DFT results

| crystal | symmetry | lab value | functional | result |
|---|---|---|---|---|
| SrSiS3 | P21/c | - | r2SCAN+rVV10 | enthalpy of formation -1.4 eV per atom |
| Li<sub>2</sub>La<sub>2</sub>V<sub>3</sub>O<sub>10</sub> | I4/mmm, No. 139 | - | r2SCAN+U | average volume per atom 11 Å^3/atom |
| CaMn3V4O12 | C2/m | - | r2SCAN+U | theoretical density 4.91 g/cm³; E<sub>hull</sub> (compound itself excluded from the hull) 25 meV atom⁻¹; electronic DOS g(E<sub>F</sub>) 0.05 per eV per atom |
| U<sub>9</sub>B<sub>2</sub>N<sub>9</sub> | C2/m, No. 12 | - | r2SCAN | theoretical density 13.66 g/cm³; E<sub>hull</sub> (compound itself excluded from the hull) 10 meV atom⁻¹; energy of cohesion 6.65 eV per atom; electronic DOS g(E<sub>F</sub>) 0.58 per eV per atom |
| Ta<sub>4</sub>WOsTe<sub>2</sub> | P4mm, No. 99 | - | r2SCAN+rVV10 | average volume per atom 20 Å^3/atom |
| Sr2BeCrN4 | I-4 | - | r2SCAN | enthalpy of formation -0.9 eV per atom |
| KNaO | I4<sub>1</sub>22, No. 98 | - | r2SCAN | average volume per atom 18 Å^3/atom |
| LiPt<sub>4</sub>Zn<sub>3</sub> | Pmmm, No. 47 | - | r2SCAN | net magnetic moment μ 0.0 Bohr magnetons per atom |
| Sc<sub>2</sub>Te<sub>3</sub> | Fddd, No. 70 | volume = 29.41 Å³/atom (298 K, diffraction) | r2SCAN+rVV10 | average volume per atom 30 Å^3/atom |
| AgFeCl<sub>6</sub> | R3, No. 146 | - | r2SCAN0 | bandgap calculated with the r²SCAN0 hybrid functional 2.49 eV |
| CsGa(CN<sub>2</sub>)<sub>2</sub> | I4/mcm, No. 140 | - | HSE06 | calculated band gap 4.3 eV |
| GdPd<sub>7</sub>B<sub>2</sub> | Fm-3m, No. 225 | - | r2SCAN | calculated band gap 0.0 eV |